Calculations on Ga3P2As (P3m1, no. 156) with DFT (LDA) yield a theoretical energy gap of 1.21 eV.
With PBE0, we obtain for Ba2ZrTiO6 (P4/mmm) (-1.5% biaxial strain in the (110) plane) a theoretical energy gap of 4.35 eV. In the lab, unstrained Ba2ZrTiO6 (alloy, Pm-3m) shows a band gap of 3.3 eV (diffuse reflectance).
Calculations on TiTaGe4 (F222) (+1% biaxial strain in the (100) plane, other dimensions held) with MACE-MPA-0 (machine-learned potential) yield an energy difference ΔE with respect to the unstrained lattice of 4.179 meV/atom and a mean biaxial stress (tension positive) of 4.050 GPa.
Calculations on VSi4C5 (R3m, no. 160) with PET-OMat-S (machine-learned potential) yield a formation energy from the elements of -0.13 eV/atom.
With DFT-PBE, we obtain for SnWS4 (Imma, no. 74) (+1.5% biaxial strain in the (001) plane, other dimensions held) an average distance from each atom to its closest neighbor of 2.450 Å, a minimum first-shell coordination distance d_min of S of 2.376 Å and a longest S bond length in the first coordination shell of 2.707 Å.
Calculations on Ga3Al3As5Sb (Cm) (-1% biaxial strain in the (001) plane) with mBJ yield an average electron effective mass of 0.16 m_0.
Calculations on Mg2Zn2STe3 (Pmm2, no. 25) with DFT-r2SCAN yield a formation energy from the elements of -0.89 eV/atom.
Calculations on delta-niobium(III) nitride with PET-OMAD-S (machine-learned potential) yield an atomic volume of 10.5 Å^3/atom. Experimentally, NbN (Fm-3m) has a volume of 10.47 Å³/atom (diffraction).
Calculations on rock salt thallium monobromide (on the lattice of TlI) with DFT-r2SCAN yield an ε_∞ (isotropic average) of 3.834, a static refractive index n(0) averaged over directions of 1.958 and a signed birefringence (n_ε − n_ω) of 0.000. Experiment gives unstrained TlBr (Pm-3m) an electronic permittivity of 5.4 (square of refractive index). Experiment gives unstrained TlBr (cubic, Pm-3m) a refractive index of 2.418 (at 589 nm).
With DFT-PBEsol, we obtain for Pt2LiZn (P4/mmm, no. 123) a N(E) within ~0.2 eV of E_F of 0.249 states/eV per atom and a mean Fermi speed of 7.994 10⁵ m/s.
Calculations on HfTiGe2Si2 (F222) (+1.6% biaxial strain in the (010) plane, other dimensions held) with CHGNet 0.3.0 (machine-learned potential) yield an energy difference ΔE with respect to the unstrained lattice of 6.599 meV/atom and a mean biaxial stress (tension positive) of 3.513 GPa.
With rigid-ion Morse (force field), we obtain for TiSi2O6 (C222, no. 21) (+2% uniaxial strain along [100]) an energy difference ΔE with respect to the unstrained lattice of 2.153 meV/atom and a σ (uniaxial, tension positive) of 2.240 GPa.
Calculations on Cs2MgH2F2 (I4/mmm, no. 139) (+3% uniaxial strain along [001]) with DFT-PBEsol yield an average strain perpendicular to the loading direction of -0.340 %.
With r2SCAN+rVV10, we obtain for MgLi (R-3m, no. 166) (remark: doubtful: it includes the strain energy of another functional's geometry) a formation energy from the elements of -0.03 eV/atom.
Calculations on LiSbTe2 (R-3m, no. 166) with PET-MAD-S 1.6 (machine-learned potential) yield a G_VRH of 20.00 GPa, a Hill-averaged Young's modulus of 49.15 GPa, a c11 of 61.69 GPa, a c12 of 17.47 GPa, a c13 of 17.14 GPa and a c33 of 47.21 GPa.
Calculations on SnSi3CGe3 (Amm2, no. 38) (+2% uniaxial strain along [010]) with SCAN yield a N(E) within ~0.2 eV of E_F of 0.231 states/eV per atom.
Calculations on HfSiC2 (P6_3mc, no. 186) with SevenNet-0 (machine-learned potential) yield an atomic volume of 13.0 Å^3/atom.
Calculations on ScAlIn2O6 (R3, no. 146) with PET-OMAD-S (machine-learned potential) yield an atomic volume of 11.2 Å^3/atom.
With DFT-PBE, we obtain for zinc blende ZnSe (F-43m, no. 216) (-0.75% biaxial strain in the (110) plane) an energy difference ΔE with respect to the unstrained lattice of 0.942 meV/atom and a mean biaxial stress (tension positive) of -0.839 GPa.
With DFT-r2SCAN, we obtain for NiSi3P4 (I-42m, no. 121) (at 6 GPa) a theoretical smallest direct gap of 0.664 eV.
With DFT-PBEsol, we obtain for omega-phase zirconium a N(E) within ~0.2 eV of E_F of 1.009 states/eV per atom, a mean Fermi speed of 3.354 10⁵ m/s, a G_VRH of 45.61 GPa, a Hill-averaged Young's modulus of 119.1 GPa, a c11 of 175.3 GPa and a c12 of 78.62 GPa. In experiments on it, the shear modulus is 45.1 GPa (ultrasonic interferometry at 6.9-10.9 GPa) and the Young's modulus is 118.3 GPa (ultrasonic velocities).
Calculations on CoAgAl2 (P4/mmm, no. 123) (at 6 GPa) with DFT-PBEsol yield a N(E) within ~0.2 eV of E_F of 0.376 states/eV per atom, a mean Fermi speed of 5.852 10⁵ m/s, a spin polarization near the Fermi level of 2.29 % and a largest local magnetic moment (spin contribution) of 0.452 Bohr magnetons.
Calculations on MoWS2Se2 (P-6m2) (+0.75% biaxial strain in the (0001) plane) with GFN1-xTB (tight binding) yield an orientationally averaged effective hole mass (harmonic average) of 1.019 m_0, an energy difference ΔE with respect to the unstrained lattice of 1.219 meV/atom and a mean biaxial stress (tension positive) of 1.429 GPa.
With PET-MAD-S 1.6 (machine-learned potential), we obtain for Ge8S3Se5 (C2/m) an atomic volume of 21.5 Å^3/atom.